Calculated properties

Ti6WTaC8 [No. 10], -2.25% uniaxial strain along [010] by GFN1-xTB (tight binding) => atomic volume 9.4 Å³/atom
ZrHfPb2O6 [No. 123] by DFT (PBE) => atomic volume 14.6 Å³/atom
AgCuS2 [P21/c], -2.4% biaxial strain in the (001) plane by PBE+D3 => N(E) within ~0.2 eV of E_F 0.397 states/eV per atom
15R-ZnS by PET-OMat-S+D3(BJ) (machine-learned potential) => atomic volume 19.5 Å³/atom; vs experiment: volume = 19.85 Å³/atom (15-layer polytype, diffraction)